First-principles data

GGA-PBEsol run on FeB-type TiSi, (0 0 1) slab, slab thickness = 5.0 Å finished: work function = 4.36 eV
r²SCAN run on D023 ZrAl3 (I4/mmm) finished: E_f = -0.53 eV atom⁻¹ [observed: formation enthalpy -196 kJ/mol (Knudsen effusion)]
GGA-PBE run on monoclinic Mg₅ZnO₆ (magnesium zinc oxide) (C2/m) finished: a-axis lattice constant = 15.66 Å, b lattice parameter = 3.016 Å, c lattice constant = 5.219 Å, mass density = 4.044 g/cc, mean distance to the closest neighbouring atom = 2.121 Å, mean separation ⟨d⟩ between zinc and its 6 closest neighbors = 2.161 Å
HSE run on zinc-blende SnC, neutral V_Sn, calculated in a cell of 32 atoms (remark: doubtful) finished: M_tot per cell = 3.998 Bohr magnetons
PW91 run on trigonal CaMg₂Bi₂ intermetallic (P3̄m1), (0001) slab, slab thickness = 22.8 Å finished: ionization potential = 3.37 eV
revPBE run on orthorhombic PtNiGeSi (Pmc2₁), (0 1 0) slab, slab thickness = 18.0 Å finished: work function = 4.42 eV
r²SCAN run on rock-salt LiCl finished: calculated band-gap energy = 7.28 eV [observed: band gap 9.4 eV (rock salt, mostly low-temperature values)]
r²SCAN run on cubic YTh₃ intermetallic (Pm3̄m) (remark: doubtful) finished: mixing energy relative to Th and Y in the Fm3̄m structure = 34.24 meV/atom, νH = 0.224, polycrystalline transverse sound velocity = 1.850 km/s, θD from the mean sound velocity = 191.4 K
PET-OMat-S (machine-learned potential) run on HfSnS4 (Imma), Cr substituting for Sn, 1 in 4 finished: energy of substitution = -0.45 eV
GGA-PBEsol run on tetragonal CeRuPO (P4/nmm) finished: a-axis lattice constant = 3.971 Å, c lattice constant = 7.861 Å [observed: a = 4.026, c = 8.256 Å (powder)]
GGA-PBEsol run on diamond cubic Si, (1 1 0) slab, 7.7 Å layer with hydrogen surface passivation finished: nucleus-to-nucleus film thickness excluding hydrogen atoms = 5.734 Å, minimum interatomic distance excluding H atoms = 2.345 Å
PET-OMat-S (machine-learned potential) run on Al3As2Sb (Imm2), (010) surface, 6.2 Å film finished: surface energy σ = 0.72 J/m2
DFT-LDA run on NbMo (I41/amd), (110) surface, 6.7 Å film finished: work function = 4.79 eV
GGA-PBE run on beta-Ge₃N₄ (P6₃/m) finished: a-axis lattice constant = 8.122 Å, c lattice constant = 3.111 Å, mass density = 5.118 g/cc, mean distance to the closest neighbouring atom = 1.852 Å, shortest interatomic contact = 1.850 Å [observed: a = 8.038, c = 3.074 Å (β); Ge3N4 (hexagonal): density 5.25 g/cm³ (powder, 298 K)]
r2SCAN+SOC run on trigonal Mg₂Zn₂S₃Se (P3m1), (112̄0) slab, slab thickness = 7.9 Å (remark: doubtful: it includes the strain energy of another functional's geometry) finished: surface energy σ = 0.53 J/m2
DFT-LDA run on rhombohedral GaAlSb₂ (gallium aluminum antimonide) (R3m), neutral V_Sb (next to 3 Al and 1 Ga), calculated in a cell of 28 atoms finished: mean outward NN displacement Δr around the defect = -0.463 Å, maximum host-atom displacement = 0.503 Å
AM05 run on zinc-blende GaBi (F-43m), neutral Bi vacancy, 32-atom cell, Ga-rich (remark: doubtful: it includes the strain energy of another functional's geometry) finished: ΔEf = 2.11 eV
GGA-PBE run on SrBr2 (Pnma), neutral Br vacancy (3-fold site), 24-atom cell finished: mean outward NN displacement Δr around the defect = -0.047 Å, maximum host-atom displacement = 0.063 Å
RPBE run on Li2O (Fm-3m), (111) surface, 5.3 Å film finished: ionization potential = 3.71 eV
GGA-PBEsol run on orthorhombic ZrTiH₂ (zirconium titanium hydride) (Pmmm), neutral V_Zr, calculated in a cell of 32 atoms finished: density of electronic states g(E) within roughly 0.4 eV on either side of the Fermi level = 0.619 states/eV per atom
DFT-LDA run on hexagonal BaFe₂Al₉ intermetallic (P6/mmm), neutral Alᵢ, relative to the pure elements, supercell of 24 atoms (remark: doubtful: it includes the strain energy of another functional's geometry) finished: ΔEf = 1.10 eV
GGA-PBEsol run on monoclinic WTiO₄ (tungsten titanium oxide) (P2₁/c), (0 0 1) slab, slab thickness = 7.4 Å finished: density of electronic states g(E) within roughly 0.2 eV on either side of the Fermi level = 0.405 states/eV per atom
rev-vdW-DF2 run on scheelite-type PbWO₄ (I4₁/a), (0 0 1) slab, slab thickness = 14.9 Å (remark: doubtful: it includes the strain energy of another functional's geometry) finished: surface energy σ = 0.44 J/m2
GGA-PBE run on rhombohedral Si₂CGe (R3m), (112̄0) slab, slab thickness = 3.5 Å finished: surface energy σ = 0.44 J/m2